Calculations on Sn2SSe (Pmn21) with PBEsol yield a lattice parameter a of 4.066 Å, a lattice parameter b of 11.31 Å, a c-axis lattice parameter of 4.282 Å, a ρ of 5.878 g/cm3 and a mean nearest-neighbour distance of 2.685 Å.

Calculations on MnFeCo3Pd3 (Pmmm) (on the lattice of MnFeCo3Ni3) with LDA yield a computed E_g of 0.00 eV.

With LDA, we obtain for RuCoAs (No. 129) a cell volume per atom of 12.5 Å^3/atom.

With PBE+D3(BJ), we obtain for beta-In2Se3 (R-3m) (on the lattice of Sb2Se3) an elastic stiffness coefficient c44 of 10.12 GPa.

Calculations on minrecordite (CaZnC2O6) with mBJ yield a harmonic mean of the directional hole effective masses of 2.721 m_0.

Calculations on AgVS3 (No. 161) with PBEsol yield a ρ of 4.747 g/cm3, a mean nearest-neighbour distance of 2.250 Å, a lattice parameter a of 6.177 Å, a c-axis lattice parameter of 16.20 Å and an average nearest-neighbor distance at the 6-coordinate V site of 2.379 Å.

With PBE0@PBE, we obtain for Si3Ge3N8 (Pm) (+1.2% biaxial strain in the (001) plane) a computed smallest valence-to-conduction band gap at the same k-point of 5.274 eV.

With PET-OMat-S (machine-learned potential), we obtain for aluminium phosphide (AlP) (No. 194) an E − E_ZB of 272.1 meV per atom.

With LDA, we obtain for Pb4AsTe2Br (P-1) (C2/m order) a cell volume per atom of 30.3 Å^3/atom.

Calculations on RbAgI2 (No. 164) with PBE yield a CBM effective mass of 0.26 m_0.

With PBE, we obtain for sodium ferrate (Na2FeO4) (No. 63) (non-spin-polarized) a ΔE relative to the FM-initialized calculation of 469.9 meV per Fe atom.

With PBE, we obtain for kieserite-type MgH2SeO5 (under uniaxial strain of -1.5% in the [010] direction) an E_strained − E_unstrained of 0.545 meV per atom and a uniaxial stress σ (positive in tension) of -0.847 GPa.

Calculations on delafossite LuAgO2 (R-3m) (+1% uniaxial strain along [11-20]) with PET-OMat-S (machine-learned potential) yield an E_strained − E_unstrained of 0.748 meV per atom and a uniaxial stress σ (positive in tension) of 1.556 GPa.

With PBEsol, we obtain for Mn2Fe2Co10NiPd (No. 139) ((001) in-plane biaxial strain of +2%, no out-of-plane cell relaxation) (remark: doubtful) an E_strained − E_unstrained of 11.30 meV per atom.

With PBEsol, we obtain for Pb2HfRuO6 (No. 87) ((110) biaxial strain, ε = +2.4%) a net spin moment of 0.20 μB/atom.

Calculations on MoGeSi (No. 107) ((001) biaxial strain, ε = +2%) with LDA (remark: doubtful) yield a density of states within about 0.2 eV of the Fermi energy of 0.118 states/eV per atom.

Calculations on WMoSeTe3 (No. 6) with PBE+D3(BJ) yield a cell volume per atom of 23.3 Å^3/atom.

Calculations on scandium tantalate (ScTaO4) (No. 65) with HSE06 yield a computed smallest valence-to-conduction band gap at the same k-point of 3.767 eV.

Calculations on CSiO4 (I41md) (+2.4% uniaxial strain along [110], other dimensions held) with mBJ yield a CBM effective mass of 0.48 m_0.

With r2SCAN, we obtain for Ta3Ru8Al (R3m) a density of states within about 0.4 eV of the Fermi energy of 1.051 states/eV per atom.

Calculations on YSc3In3N7 (I4mm) with MACE-MPA-0 (machine-learned potential) yield a cell volume per atom of 12.7 Å^3/atom.

With PBEsol, we obtain for CaZnPt2F12 (No. 2) a computed smallest valence-to-conduction band gap at the same k-point of 2.324 eV.

With GLLB-SC, we obtain for thallium gallium sulfide (TlGaS2) (No. 140) a harmonic mean of the directional hole effective masses of 0.822 m_0.

With PBE0, we obtain for fluorite zirconium oxide (pressure: 6 GPa) a computed E_g of 5.82 eV. When ZrO2 (cubic fluorite, Fm-3m) at ambient pressure is measured, the band gap is 5.8 eV (indirect).

Calculations on defect chalcopyrite cadmium thiogallate with PBE yield a computed smallest valence-to-conduction band gap at the same k-point of 2.116 eV. When it is measured, the smallest direct gap is 3.44 eV (direct, optical absorption).

Calculations on Sr2Cu3O4Cl2 (No. 139) with PW91 (remark: doubtful) yield a cell volume per atom of 17.7 Å^3/atom. In the lab, it shows a volume of 17.07 Å³/atom (diffraction).

With LDA, we obtain for HfTi5N6 (C2/m) a distance from hafnium to the closest atom in its first coordination shell of 2.159 Å and a longest Hf bond length in the first coordination shell of 2.159 Å.

With LDA, we obtain for Pb8S3Se5 (No. 25) (remark: doubtful: it includes the strain energy of another functional's geometry) a heat of formation of -0.53 eV atom⁻¹.

With PBEsol, we obtain for KEuHfWO6 (F-43m) (at 6 GPa) a maximum spin magnetic moment on a single atom of 6.720 Bohr magnetons.

With PBE, we obtain for a nanosheet of WMo2S6 (ε_biax = +2.4% in plane) an ionisation energy of 5.73 eV.

Calculations on fluorite calcium fluoride with SevenNet-0+D3(BJ) (machine-learned potential) yield a softest optical mode frequency at q = 0 (negative if unstable) of 215.0 cm⁻¹.

Calculations on HgZnSSe (P3m1) with PBE (remark: doubtful) yield a c-axis lattice parameter of 20.64 Å.